| Compound | Symmetry | System | Functional | Remark | Result | experiment |
|---|---|---|---|---|---|---|
| NH4C4H4(CH2O2N) | P-1, #2 | - | r2SCAN+rVV10 | - | G 24 GPa; E-modulus 58 GPa | - |
| Y3Ir3Al | Cmcm, #63 | - | r2SCAN | - | D_calc 10.01 g/cc; E_compound − E_competing phases 4 meV atom⁻¹; cohesive energy per atom 6.29 eV per atom; total DOS at the Fermi energy 0.53 per eV per atom | - |
| HfZrC | R3m, #160 | - | r2SCAN | - | average volume per atom 16.8 Å^3/atom | - |
| NdY3S6 | P21/m, #11 | - | r2SCAN+rVV10 | - | average volume per atom 21.9 Å^3/atom | - |
| Ba3InO | Pm-3m | - | r2SCAN | - | magnetic moment per atom 0.16 Bohr magnetons per atom | - |
| CsPt3Ga4 | R-3m, #166 | - | r2SCAN+rVV10 | - | magnetic moment per atom 0.00 Bohr magnetons per atom | - |
| 4H-carborundum | - | - | a calculation of effective masses (r2SCAN on HSE06's structure, without spin-orbit coupling) | - | abs(E_c↑ − E_c↓) 0.00 eV; vertical energy gap from the conduction band edge to the next band up 0.16 eV; smallest energy separation to the next band among states near the valence band maximum 0.00 eV; smallest principal effective mass of holes 1.26 m₀; effective hole mass m_h* along the direction of largest mass 1.29 m₀; abs(E_v↑ − E_v↓) 0.00 eV | hole mass 1 m_e (4H, 300 K) |
| CuRuO4 | Cmmm, #65 | - | r2SCAN | - | calculated electronic band gap 0.00 eV | - |
| La2Sb | I4/mmm | (001) surface | r2SCAN+rVV10 | - | E_surf 1.10 J/m2 | - |
| Ra2MgMoO6 | Fm-3m, #225 | - | r2SCAN | - | average volume per atom 13.9 Å^3/atom | - |
| NiCu | R-3m | - | r2SCAN | - | E_f 0.03 eV per atom | - |
| NaLuPt6Ag2B2 | P6/mmm, #191 | (10-13) face | r2SCAN | - | E_surf 1.40 J/m2 | - |
| CuAl2PN4 | Pmc21 | (110) surface | r2SCAN | - | E_vac − E_VBM 4.73 eV | - |
| ordered Hg0.25Cd0.75O | I-42m, #121 | - | r2SCAN | - | average volume per atom 16.7 Å^3/atom | - |
| Bi3In2O2F11 | Pnma, #62 | - | HSE06 | - | calculated lowest direct bandgap 3.90 eV; calculated band gap including spin-orbit coupling 3.69 eV | - |
| SnVO4 | Cmmm, #65 | - | HSE06 | - | calculated lowest direct bandgap 2.90 eV; D_calc 5.98 g/cc; E_compound − E_competing phases 34 meV atom⁻¹ | - |
| In2VO4(AsO4) | Pmmn | - | r2SCAN | - | magnetic moment per atom 0.00 Bohr magnetons per atom | - |
| AgGaTe2 | P-4m2 | - | r2SCAN | - | average volume per atom 30.7 Å^3/atom | AgGaTe2 (I-42d): volume 29.51 Å³/atom (diffraction) |
| WMnIr6 | P-6m2, #187 | - | r2SCAN | - | magnetic moment per atom 0.00 Bohr magnetons per atom | - |
| CaLa2Te4 | R-3m, #166 | - | r2SCAN+rVV10 | - | magnetic moment per atom 0.00 Bohr magnetons per atom | - |
| hcp cobalt metal | - | - | r2SCAN | - | E_f 0.03 eV per atom | Co (β, fcc, Fm-3m): formation enthalpy 0.11 kcal/mol (298 K, relative to α hexagonal Co) |
| dilithium tungstate | I-42d, #122 | - | HSE06 | - | calculated electronic band gap 6.53 eV | Li2WO4 (R-3): optical gap 4.1 eV (direct-transition Tauc fit, Kubelka-Munk Tauc plot) |
| Nb3Ni2Si | Fd-3m | - | PBEsol | - | G 62 GPa; E-modulus 168 GPa | - |
| Pt8Pb | R-3m | (0001) surface | r2SCAN | - | electron work function 4.47 eV | - |
| AlTiNbO6 | I4, #79 | - | r2SCAN | - | compression modulus 114 GPa | - |
| La4CuSb4 | P-4m2, #115 | - | r2SCAN | with spin-orbit coupling | E_compound − E_competing phases 61 meV atom⁻¹ | - |
| Ti4VC2N3 | R-3m, #166 | - | r2SCAN | - | D_calc 5.40 g/cc; E_compound − E_competing phases 18 meV atom⁻¹; cohesive energy per atom 6.78 eV per atom; total DOS at the Fermi energy 0.32 per eV per atom | - |
| SrPdO3 | Pnma | - | r2SCAN | - | magnetic moment per atom 0.00 Bohr magnetons per atom | - |
| RbBa11Th4Au24Zn8 | P6/mmm, #191 | - | r2SCAN | - | D_calc 9.97 g/cc; E_compound − E_competing phases 19 meV atom⁻¹; cohesive energy per atom 3.61 eV per atom; total DOS at the Fermi energy 0.58 per eV per atom | - |
| Li2NiCoO4 | P-1 | - | r2SCAN+U | - | E_f -1.60 eV per atom | - |
| Sc3TaC3 | P21/m, #11 | - | r2SCAN+rVV10 | - | D_calc 6.03 g/cc; E_compound − E_competing phases 5 meV atom⁻¹; cohesive energy per atom 7.05 eV per atom; total DOS at the Fermi energy 0.30 per eV per atom | - |
| AgSbO3 | Cmce | - | SCAN | - | D_calc 6.53 g/cc | - |